First-principles data

- tetragonal NbSiO4 [I41/amd]: HSE06 computed E_g^dir 2.58 eV
- Cs2RuCl4F2 [I4/mmm]: r²SCAN+rVV10 computed E_g^dir 0.85 eV
- triclinic Sn2CaF6 [P-1]: GW (G0W0 from r²SCAN) computed E_g^dir 5.86 eV, QP renormalization factor Z_VBM 0.81, quasiparticle weight at the conduction band minimum 0.83, computed E_g (with SOC) 5.76 eV, computed minimum direct band gap with spin-orbit coupling 5.84 eV
- triclinic ThCu2RbCl8 [P-1]: HSE06 computed E_g^dir 0.88 eV, computed E_g (with SOC) 0.88 eV
- monoclinic InNa3Sb2 [P21/c]: HSE06 computed E_g^dir 0.96 eV, computed E_g (with SOC) 0.71 eV, computed minimum direct band gap with spin-orbit coupling 0.78 eV
- triclinic C16H13Cl2P [P-1]: HSE06 computed E_g^dir 2.78 eV, computed E_g (with SOC) 2.78 eV
- rhombohedral V2EuBa2O8 [R-3m]: HSE06 computed E_g^dir 1.92 eV
- monoclinic C2H12F6N2Si [C2/c]: r²SCAN+rVV10 computed E_g^dir 7.72 eV
- monoclinic Mg4SiS6 [Cc]: HSE06 computed E_g^dir 3.81 eV, computed E_g (with SOC) 3.81 eV
- orthorhombic RbGeCl5 [Imm2]: HSE06 computed E_g^dir 4.12 eV, computed E_g (with SOC) 4.12 eV
- monoclinic PtMn2Se6 [C2/m]: HSE06 computed E_g^dir 0.32 eV
- triclinic C30H38S12 [P-1]: r²SCAN+rVV10 computed E_g^dir 1.58 eV
- tetragonal CaO2 [I4/mmm]: HSE06 computed E_g^dir 5.05 eV, computed E_g (with SOC) 5.03 eV
- tetragonal PdRb2Br4 [P4/mmm]: HSE06 computed E_g^dir 2.67 eV, computed E_g (with SOC) 2.56 eV, computed minimum direct band gap with spin-orbit coupling 2.56 eV
- ZrTi2Pt4Sb4 [I-42m]: GW (G0W0 from r²SCAN) computed E_g^dir 1.44 eV, QP renormalization factor Z_VBM 0.73, quasiparticle weight at the conduction band minimum 0.68, computed E_g (with SOC) 1.07 eV, computed minimum direct band gap with spin-orbit coupling 1.31 eV
- LiHfPdIn [F-43m]: r2SCAN computed E_g^dir 1.40 eV, computed E_g (with SOC) 0.60 eV
- triclinic C20H24N2O6 [P-1]: HSE06 computed E_g^dir 3.65 eV, computed E_g (with SOC) 3.59 eV
- trigonal VNpSrO6 [P312]: HSE06 computed E_g^dir 2.44 eV
- triclinic C24H32Cl4N8O2Pt [P-1]: HSE06 computed E_g^dir 2.86 eV, computed E_g (with SOC) 2.91 eV, computed minimum direct band gap with spin-orbit coupling 2.91 eV
- CsRbHgBr4 [P21/m]: HSE06 computed E_g^dir 3.39 eV, computed E_g (with SOC) 3.32 eV, computed minimum direct band gap with spin-orbit coupling 3.32 eV
- TlBiCl4 [C2/c]: HSE06 computed E_g^dir 4.26 eV, computed E_g (with SOC) 3.22 eV, computed minimum direct band gap with spin-orbit coupling 3.42 eV
- tetragonal BiSrS2F [P4/nmm]: HSE06 computed E_g^dir 1.22 eV, computed E_g (with SOC) 0.69 eV, computed minimum direct band gap with spin-orbit coupling 0.69 eV; vs experiment: optical gap = 1.07 eV (at an unstated temperature, by optical absorption, on a powder), band gap = 1.07 eV (tetragonal layered, powder, optical absorption)
- triclinic C14H20Cl2N4O4 [P-1]: HSE06 computed E_g^dir 3.74 eV, computed E_g (with SOC) 3.68 eV
- rhombohedral CuK3Te2 [R-3c]: HSE06 computed E_g^dir 3.16 eV, computed E_g (with SOC) 2.78 eV, computed minimum direct band gap with spin-orbit coupling 2.97 eV